DFT results

We ran PBEsol+DMFT at 300 K with a fixed double counting on beta-MnB (double counting: fixed, bands: pbesol, kelvin: 300) and found that its magnetic-ion PDOS normalized to the total DOS at the poorer DMFT gap edge (0 when the gap is absent or determined by a wide band) is 0.00 %.
We ran r2SCAN on LaBaF5 [C2/c] and found that its cell volume per atom is 17 A^3/atom.
We ran r2SCAN on NbNiSr2O6 [I4/m] and found that its bulk modulus B0 is 166 GPa.
We ran r2SCAN on CoFeVGe [F-43m] and found that its net spin moment is 0.5 Bohr magnetons per atom. In the lab, CoFeVGe (alloy, Im-3m) shows a saturation moment per atom of 0.4481 μB (100 K, magnetization isotherm to 3 T).
When the (110) surface plane of CuMgAs [F-43m] is calculated with r2SCAN (remark: perhaps lowered by a distortion), the surface energy per unit area is 0.9 J m-2.
When the (100) surface of TiCoBi [F-43m] (no spin) is calculated with PBEsol (remark: may be polar), the surface energy per unit area is 2.0 J m-2.
We ran derived from VASP (r2SCAN) and from the RPA on formation and cohesion (on r2SCAN's orbitals) on Al7Hf6 [R-3m] and found that its RPA–DFT formation energy discrepancy is 0.072 eV atom⁻¹.
When CrAsO4 [Pnma] is calculated with r2SCAN+U, the bulk modulus B0 is 109 GPa.
We ran LDA on alpha-ThSi2-type LaGe2 (compare: elements) and found that its LDA equilibrium volume is 22.67 A^3/atom and its E_f (LDA) is -0.732 eV atom⁻¹.
We ran r2SCAN+rVV10 on CoC6O2N6H8 [C2/m] and found that its cell volume per atom is 10 A^3/atom. Experimentally, CoC6O2N6H8 (C2/m) has a volume of 10.98 Å³/atom (293 K, diffraction).
When the (10-11) surface plane of Mg2CaSb2 [P-3m1] is calculated with r2SCAN, the IP is 4.0 eV.
We ran G0W0 with the Wannier-Mott model (from r2SCAN) on AlSiTe [R-3m] (remark: estimated for the indirect exciton, with the direct one at 2.30 eV, and with the binding by the Wannier-Mott model) and found that its calculated G0W0+BSE optical gap is 2.03 eV.